DFT results

At the LDA level, ordered GeS₀.₈Se₀.₂ (space group I4/mmm, tetragonal) shows a density of 4.952 g/cm³, a mean distance to the nearest neighbour of 2.624 Å, a lattice constant a of 3.784 Å, a lattice constant c of 26.72 Å and a mean distance from the Ge site to its 6 nearest neighbours of 2.674 Å.
According to PBEsol, MgGeZnO3 (space group P3m1) has a density of 4.444 g/cm³, a mean distance to the nearest neighbour of 1.997 Å, a lattice constant a of 3.244 Å, a lattice constant c of 8.624 Å and a mean distance from the Ge site to its 4 nearest neighbours of 2.205 Å.
According to PBE+D3(BJ), Ga4TeSeS2 (space group P3m1) (remark: doubtful) has a density of 4.730 g/cm³.
Experimentally, CuAu3 (Pm-3m) has a = 3.985 Å (cP4). According to PBEsol, CuAu3 (space group Pm-3m) has a density of 17.33 g/cm³, a mean distance to the nearest neighbour of 2.809 Å, a lattice constant a of 3.973 Å and a mean distance from the Cu site to its 12 nearest neighbours of 2.809 Å.
At the PBE+D3(BJ) level, W₃SnS₈ (space group Imm2, orthorhombic) shows a density of 6.846 g/cm³, a mean distance to the nearest neighbour of 2.428 Å, a lattice constant a of 3.233 Å, a lattice constant b of 23.95 Å, a lattice constant c of 5.807 Å and a mean distance from the W site to its 6 nearest neighbours of 2.428 Å.
According to PBEsol, Hg₃S₂Se (space group P-3m1, trigonal) has a density of 9.778 g/cm³, a mean distance to the nearest neighbour of 2.748 Å, a lattice constant a of 3.902 Å, a lattice constant c of 9.595 Å and a mean distance from the Hg site to its 6 nearest neighbours of 2.763 Å.
At the r²SCAN level, Al₂Ta₃C₅ (space group C2/m, monoclinic) shows a density of 10.29 g/cm³, a mean distance to the nearest neighbour of 2.169 Å, a lattice constant a of 9.834 Å, a lattice constant b of 4.381 Å, a lattice constant c of 6.953 Å and a β of the conventional cell of 135.0 °.
Experimentally, NaAlSi2O6 (C2/c) has a density of 3.3 g/cm³ (jadeite, specific gravity) and a = 9.428, b = 8.565, c = 5.226 Å (single crystal, single-crystal X-ray diffraction, on the paper's own axes). At the PBEsol level, jadeite (NaAlSi₂O₆) (space group C2/c, monoclinic) shows a density of 3.272 g/cm³, a mean distance to the nearest neighbour of 1.729 Å, a lattice constant a of 9.502 Å, a lattice constant b of 8.613 Å, a lattice constant c of 5.261 Å and a β of the conventional cell of 107.6 °.
According to PBE, ordered Sc₀.₅Ga₀.₅N (space group P-3m1, trigonal) has a density of 5.552 g/cm³, a mean distance to the nearest neighbour of 2.194 Å, a lattice constant a of 3.123 Å, a lattice constant c of 15.15 Å and a mean distance from the Ga site to its 6 nearest neighbours of 2.175 Å.
Experimentally, unstrained NdS (cubic, Fm-3m) has a density of 6.36 g/cm³. At the PBE level, B1 NdS (+2% biaxial strain in the (001) plane) shows a density of 5.840 g/cm³, a mean distance to the nearest neighbour of 2.882 Å, a shortest distance from S to its first shell of neighbours of 2.882 Å, a longest distance from S to its first shell of neighbours of 2.949 Å and a strain normal to the (001) plane of -0.346 %.
At the PBE level, NbTiN (space group Pmn2₁, orthorhombic) shows a density of 6.630 g/cm³, a mean distance to the nearest neighbour of 2.101 Å, a lattice constant a of 2.997 Å, a lattice constant b of 5.334 Å, a lattice constant c of 4.849 Å and a mean distance from the Nb site to its 3 nearest neighbours of 2.173 Å.
According to PBEsol, Ga₂AlAs₃ (space group P6₃mc, hexagonal) has a density of 4.752 g/cm³, a mean distance to the nearest neighbour of 2.452 Å, a lattice constant a of 3.998 Å, a lattice constant c of 19.75 Å and a mean distance from the As site to its 4 nearest neighbours of 2.455 Å.
According to PBEsol, ordered GaP₀.₅As₀.₂₅Sb₀.₂₅ (space group Pmm2, orthorhombic) has a density of 4.928 g/cm³, a mean distance to the nearest neighbour of 2.420 Å, a lattice constant a of 4.002 Å, a lattice constant b of 8.009 Å, a lattice constant c of 5.652 Å and a mean distance from the Ga site to its 4 nearest neighbours of 2.453 Å.
At the PBE level, Pb₄AsTe₂Br (space group P-1, triclinic) (P-1 order) shows a density of 7.616 g/cm³, a mean distance to the nearest neighbour of 3.073 Å, a lattice constant a of 7.967 Å, a lattice constant b of 9.056 Å and a lattice constant c of 9.142 Å.
In the lab, BP (F-43m) shows a density of 2.9 g/cm³. According to rev-vdW-DF2, BP (space group P6₃/mmc, hexagonal) has a density of 2.178 g/cm³, a mean distance to the nearest neighbour of 1.856 Å, a lattice constant a of 3.215 Å, a lattice constant c of 7.119 Å and a mean distance from the P site to its 3 nearest neighbours of 1.856 Å.
According to PBEsol, IrPdGeSi (space group Pmn21) has a density of 11.11 g/cm³, a mean distance to the nearest neighbour of 2.433 Å, a lattice constant a of 3.555 Å, a lattice constant b of 5.491 Å, a lattice constant c of 6.114 Å and a mean distance from the Pd site to its 10 nearest neighbours of 2.672 Å.
According to PBE, B₂NAs (space group R3m, rhombohedral) has a density of 4.627 g/cm³, a mean distance to the nearest neighbour of 1.726 Å, a lattice constant a of 3.032 Å, a lattice constant c of 14.95 Å and a mean distance from the As site to its 4 nearest neighbours of 1.978 Å.
According to r²SCAN, Co₆IrNi (space group P-6m2, hexagonal) has a density of 11.16 g/cm³, a mean distance to the nearest neighbour of 2.470 Å, a lattice constant a of 5.062 Å, a lattice constant c of 4.052 Å and a mean distance from the Ir site to its 12 nearest neighbours of 2.532 Å.
According to PBE, CuInPCl (space group P-6m2, hexagonal) has a density of 4.226 g/cm³, a mean distance to the nearest neighbour of 2.609 Å, a lattice constant a of 4.520 Å, a lattice constant c of 5.437 Å and a mean distance from the Cu site to its 2 nearest neighbours of 2.609 Å.
At the r²SCAN level, KScSiO₄ (space group P6₃, hexagonal) shows a density of 2.497 g/cm³, a mean distance to the nearest neighbour of 1.854 Å, a lattice constant a of 5.390 Å, a lattice constant c of 9.311 Å and a mean distance from the Sc site to its 4 nearest neighbours of 1.968 Å.
At the PBEsol level, Pd7Ge2Si2 (space group P3m1) shows a density of 9.207 g/cm³, a mean distance to the nearest neighbour of 2.457 Å, a lattice constant a of 3.990 Å, a lattice constant c of 12.38 Å and a mean distance from the Pd site to its first shell of neighbours of 2.827 Å.
At the PBE+D3(BJ) level, SnMoSSe₃ (space group P3m1, trigonal) shows a density of 6.253 g/cm³, a mean distance to the nearest neighbour of 2.600 Å, a lattice constant a of 3.450 Å, a lattice constant c of 12.46 Å and a mean distance from the Sn site to its 6 nearest neighbours of 2.698 Å.
At the PBEsol level, SnPbSeTe (space group Pmm2) shows a density of 7.260 g/cm³, a mean distance to the nearest neighbour of 2.988 Å, a lattice constant a of 4.372 Å, a lattice constant b of 6.194 Å, a lattice constant c of 4.498 Å and a mean distance from the Pb site to its first shell of neighbours of 3.100 Å.
At the PBE level, TaCu (space group P-6m2, hexagonal) shows a density of 13.06 g/cm³, a mean distance to the nearest neighbour of 2.791 Å, a lattice constant a of 2.791 Å, a lattice constant c of 4.606 Å and a mean distance from the Ta site to its 12 nearest neighbours of 2.801 Å.